Q: What does r²SCAN give for Ti11S2 [C2/m]?
A: The formation enthalpy is -0.5 eV per atom.

Task: estimate the HSE result for LiSbF6 [R-3].
Answer: calculated direct band gap 7.77 eV

Task: estimate the r²SCAN result for Ta2MnB4 [Immm].
Answer: calculated density 10.92 g/cm^3, ΔE vs. competing phases 130 meV per atom, cohesive energy (E_coh) 6.82 eV per atom and electronic density of states at the Fermi level N(E_F) 0.23 per eV per atom

Q: What does r²SCAN give for LaScN2 [C2/m]?
A: The formation enthalpy is -1.8 eV per atom.

Task: estimate the r²SCAN result for Ag2InGe [P21/m].
Answer: calculated density 8.27 g/cm^3, ΔE vs. competing phases 35 meV per atom, cohesive energy (E_coh) 3.01 eV per atom and electronic density of states at the Fermi level N(E_F) 0.24 per eV per atom

Task: estimate the r²SCAN result for Cs3RuO2 [P4_2/mnm].
Answer: maximum on-site magnetic moment 1.67 μ_B and J_s 0.19 T

Q: What does r2SCAN+U give for GaVO3 [R-3]?
A: The total magnetic moment per atom is 0.0 Bohr magnetons per atom.

Q: What does r²SCAN give for Y2Ge3N4 [P-3m1]?
A: The total magnetic moment per atom is 0.0 Bohr magnetons per atom.

Task: estimate the r2SCAN+rVV10 result for MgMnTa2Se6 [P1] (remark: the magnetic order is undecided).
Answer: maximum on-site magnetic moment 4.38 μ_B, J_s 0.10 T, magnitude of the spin polarization at the Fermi level 4 % and ferromagnetic stabilization energy relative to the lowest competing magnetic order -12 meV per magnetic atom

Task: estimate the r2SCAN+U+rVV10 result for Mg2MnSnO6 [P-31c].
Answer: total magnetic moment per atom 0.0 Bohr magnetons per atom

Task: estimate the r²SCAN result for Pb7C2 [P-1].
Answer: formation enthalpy 0.0 eV per atom

Task: estimate the r²SCAN result for Cu2ZnO2 [Pca2_1].
Answer: total magnetic moment per atom 0.0 Bohr magnetons per atom

Task: estimate the r2SCAN+rVV10 result for CmOI [Pmmn].
Answer: formation enthalpy -2.7 eV per atom

Q: What does r2SCAN+rVV10 give for calcite-type MgCO3?
A: The total magnetic moment per atom is 0.0 Bohr magnetons per atom.

Task: estimate the r²SCAN result for Cu5O4F [P6/mmm].
Answer: maximum on-site magnetic moment 0.50 μ_B, J_s 0.17 T, magnitude of the spin polarization at the Fermi level 100 % and ferromagnetic stabilization energy relative to the lowest competing magnetic order 8 meV per magnetic atom

Q: What does r²SCAN give for Zr3CoZn [I4mm]?
A: The atomic volume is 19 A^3/atom.

Q: What does r2SCAN+rVV10 give for Ag2ReCl6 [R-3]?
A: The maximum on-site magnetic moment is 1.77 μ_B, the J_s is 0.00 T and the ferromagnetic stabilization energy relative to the lowest competing magnetic order is -21 meV per magnetic atom.

Q: What does r2SCAN+U give for NiSO4 [Cmcm]?
A: The atomic volume is 11 A^3/atom.
In the lab, it shows a volume of 10.68 Å³/atom (diffraction).

Q: What does r2SCAN+rVV10 give for a (110)-oriented surface of In2GeS [I-42d]?
A: The ionization potential (IP) is 5.0 eV.

Q: What does r²SCAN give for MgInAlSiS6 [P3_1]?
A: The calculated electronic band gap is 2.9 eV.

Q: What does r2SCAN+DMFT at 600 K, paramagnetic give for MoN4 [P312] (double counting: following, bands: r2scan, kelvin: 600)?
A: The DMFT bandgap E_g in the PM phase is 0.0 eV, the DMFT mass enhancement 1/Z is 1.00, the Sommerfeld parameter γ per f.u. in dynamical mean-field theory (DMFT) is 7.0 mJ/(mol K²), the largest long-lived local moment of the paramagnet along a single axis from dynamical mean-field theory is 0.11 μ_B and the maximum DMFT instantaneous local moment √⟨m_z²⟩ is 1.67 μ_B.

Q: What does PBEsol+DMFT at 600 K with a fixed double counting give for YZrMnB6 [Pbam] (double counting: fixed, kelvin: 600)?
A: The proportion of states on the magnetic ions at the poorer edge of the DMFT band gap, defined as 0 if the gap is absent or set by a broad band is 0.00 % and the average long-lived magnetic moment of the Mn atoms from DMFT is 0.30 μ_B.

Q: What does r²SCAN give for InHf3N5 [P2_1/m]?
A: The calculated density is 10.19 g/cm^3, the ΔE vs. competing phases is 54 meV per atom and the cohesive energy (E_coh) is 6.47 eV per atom.

Q: What does r²SCAN give for YFe2Ge2 [I4/mmm]?
A: The modulus of elasticity in shear is 58 GPa and the modulus of elasticity is 149 GPa.